First-principles data

compound  space group  case  lab value  theory  remark  volume [Å³/atom]
tetragonal GaLu4Mg3  P4/mmm  -  -  PET-OMAD-S (machine-learned potential)  -  23.5
B1 yttrium monoselenide  -  +1.6% strain applied along the [001] axis  unstrained YSe (Fm-3m): volume 23.76 Å³/atom (diffraction)  LDA  -  22.8
FeIr2Co  Pmmn  +1% biaxial strain in the (001) plane  -  r²SCAN  doubtful  13.0
tetragonal NiNbSi  P4/nmm  -  -  PBEsol  -  13.3
HfZr2TaSe8  P2/m  +2.4% uniaxial strain along [100]  -  optB88-vdW  -  25.3
monoclinic strontium aluminate  -  -1.5% (010) biaxial strain  unstrained SrAl2O4 (P21): volume 13.71 Å³/atom (diffraction)  TPSS  -  13.7
rhombohedral NiPtF2  R-3m  -  -  r2SCAN+rVV10  -  14.1
trigonal MgSr2H6  P-3m1  +2% strain applied along the [11-20] axis  -  mBEEF  -  12.8
cubic Cu3Li  Pm-3m  -  -  rev-vdW-DF2  -  11.9
monoclinic Cu2Ni7  C2/m  -  -  HSE06  doubtful: the cell isn't fully relaxed  11.8
Ni2Ru  P2/m  -  -  MACE-MPA-0 (machine-learned potential)  -  12.0
tetragonal AsVO4  I4_1/a  -  -  PBEsol  -  10.6
Ag7Zr6F31  R-3  +0.5% uniaxial strain along [11-20]  unstrained Ag7Zr6F31 (R-3): volume 12.61 Å³/atom (diffraction)  PET-OMat-S (machine-learned potential)  -  13.1
triclinic C8H7ClO2Ru  P-1  +1% (001) biaxial strain  -  PET-MAD-S 1.6+D3(BJ) (machine-learned potential)  -  11.6
C6H8O4  P1  +2.4% biaxial strain in the (010) plane  unstrained C6H8O4 (P1): volume 9.21 Å³/atom (293 K, diffraction)  r2SCAN+D3(BJ)  -  8.8
orthorhombic Al3Ga4Sb4As3  Imm2  -  -  PET-OMat-S (machine-learned potential)  -  27.4
tetragonal CdMnSc2C  P4/mmm  -  -  PBEsol  -  15.7
tetragonal sodium bismuth sulfide  P4/mmm  -  -  PBEsol  -  22.4
tetragonal Ga2Ca3O6  I4/mmm  -  -  vdW-DF3-opt1  -  12.2
Au2HgSiSe4  Pmn21  -  -  r²SCAN  -  26.1
Mg3BN3  P4/mmm  -  Mg3BN3 (P63/mmc): volume 12.46 Å³/atom (diffraction)  LDA  -  10.3
hexagonal PbTi4SiC2  P-6m2  -  -  PET-OMAD-S (machine-learned potential)  -  13.9
monoclinic Ga4In3SbAs6  Cm  -  -  GFN1-xTB (tight binding)  -  25.1
trigonal bismuth(III) sulfide  P31c  -  Bi2S3 (Pnma): volume 24.91 Å³/atom (diffraction)  r²SCAN  -  26.7